We ran RPBE + defect scattering theory on Pt(Si) in niobium disilicide (NbSi2) (P6222, no. 180) (remark: not checked against measurements) and found that its residual resistivity in the dilute limit (averaged over directions) is 64.5 μΩ cm per at.%. We ran r²SCAN on Si3Ge (P-4m2) with As on 2.08% of the Ge sites (2.5×10²⁰ cm⁻³) (ordered alloy, periodic array of neutral dopants, at the undoped r2SCAN lattice, no spin-orbit coupling) (remark: not checked against measurements) and found that its shift of the valence band edge on doping (aligned at the host's cores) is -0.015 eV, its spectral weight kept by the valence band edge is 98 %, its share of the valence band edge on As is 0.3 %, its shift of the conduction band edge on doping (aligned at the host's cores) is -0.053 eV, its spectral weight kept by the conduction band edge is 96 % and its share of the conduction band edge on As is 2.8 %. When the aqueous-phase reaction between HF and Ge(OH)(GeH3)(SiH3)2 forming GeH4 and GeF(OH)(SiH3)2 (1 mol dm⁻³ in pure water, undissociated forms, no explicit solvent) is calculated with PBE0-D3(BJ)/SMD//B3LYP-D4 (remark: checked against only a few measurements; the continuum hydrates HF too weakly), the Gibbs energy of reaction at 25 °C is -23.9 kJ/mol. When the reaction SiCl2F2* → SiCl2F* + F* on Si-terminated C54-TiSi2(111) is calculated with RPBE//rev-vdW-DF2 (remark: DFT didn't follow the whole path), the energy of the transition state relative to the gas-phase reactant is 1.13 eV. When the gas-phase ion-pair formation e⁻ + InMe(SH) → InMe⁺ + SH⁻ + e⁻ is calculated with CCSD(T)//ωB97X-D3(BJ) (remark: not checked against measurements), the thermochemical threshold energy at 0 K is 6.93 eV. We ran GGA-PBEsol on Cl replacing Al at the coincidence heterointerface of RuAl(110) and the Ta-terminated (0001) face of WC-prototype TaN (Γ = 1/1.51 atoms/nm², 6:10 interface supercell, twisted by 24.7°, TaN lattice strained 1.6% and -0.5%) (remark: the same calculation in r2SCAN missed its lab check; an idealized interface, with no sites tried inside the TaN; the conductor would break within itself first) and found that its Rice-Wang change in the work of separation per solute atom (negative if embrittling) (solute on the TaN fracture surface) is -2.78 eV. When the gas-phase protolysis Ir(MeCp)(chd) + CH3OH → Ir(CH3O)(chd) + MeCpH (MeCpH: 1-methylcyclopentadiene, chd: 1,3-cyclohexadiene) is calculated with transition-state theory with Eckart tunneling on r²SCAN-D4//ωB97X-D3(BJ) (remark: the same calculation in ωB97M-V missed its lab check on rates), the log10 of the rate constant in cm³ molecule⁻¹ s⁻¹ (100 °C, high-pressure limit) is -29.6, the log10 of the rate constant in cm³ molecule⁻¹ s⁻¹ (200 °C, high-pressure limit) is -26.4, the log10 of the rate constant in cm³ molecule⁻¹ s⁻¹ (300 °C, high-pressure limit) is -24.3 and the log10 of the rate constant in cm³ molecule⁻¹ s⁻¹ (400 °C, high-pressure limit) is -22.8. When Pca2₁ ZrO2 with 3.12% Ca on cation sites, compensated by vacancies on 1.56% of O sites (zero stress, one Zr31CaO63 SQS supercell, coherent switching, oxygen moving across the cation planes, Pbcm pathway) is calculated with r²SCAN+rVV10, the mean travel of the anions relative to the cations is 0.705 Å and the effective charge of an anion over its travel is -2.00 e. When a surface Ru atom (bonded to 9 Ru, and to C of the adsorbate; level with the adsorbate-free surface's top heavy atom; one of 3 alike) beside reacted tricarbonyl(1,3-cyclohexadiene)ruthenium (split into C8H8O2Ru (on Ru) and CO (on Ru)) on adsorbate-free Ru(0001) (adsorbate coverage of 0.99 per nm²) is calculated with r²SCAN+rVV10 (remark: other products may be lower), the shortest bond length Ru-Ru is 2.61 Å, the longest bond length Ru-Ru is 2.76 Å and the bond length Ru-C (to the adsorbate) is 2.07 Å. When the reaction Ti(N(CH3)2)2* → Ti(N(CH3)2)* + N(CH3)2* on Al-terminated Al3Ti(110) is calculated with harmonic transition-state theory on rev-vdW-DF2 (remark: this method missed its lab check on barriers), the log10 of the forward rate constant in s⁻¹ (200 °C) is 2.2, the log10 of the forward rate constant in s⁻¹ (300 °C) is 4.1 and the log10 of the forward rate constant in s⁻¹ (400 °C) is 5.3. We ran r²SCAN on In2LaRh (Cmcm, no. 63) (lattice constants a < c < b) and found that its lattice constant a is 4.573 Å, its lattice constant b is 10.156 Å and its lattice constant c is 8.007 Å. Measurements on In2LaRh (Cmcm) find a = 4.482 Å (polycrystal, X-ray diffraction, on the paper's own axes). We ran RPBE ΔSCF on r²SCAN+rVV10 geometries on a Zr atom (bonded to 4 I, and to 3 Cu of the surface) of intact adsorbed ZrI4 on adsorbate-free Cu(111) (adsorbate coverage of 1.14 per nm²) (remark: its lab check passed, but had no case like this; its calibration, in a metal, may not carry over; less sure for a transition metal in a compound) and found that its core-level Zr 3d5/2 binding energy (from the Fermi level, calibrated to one measured line) is 180.07 eV.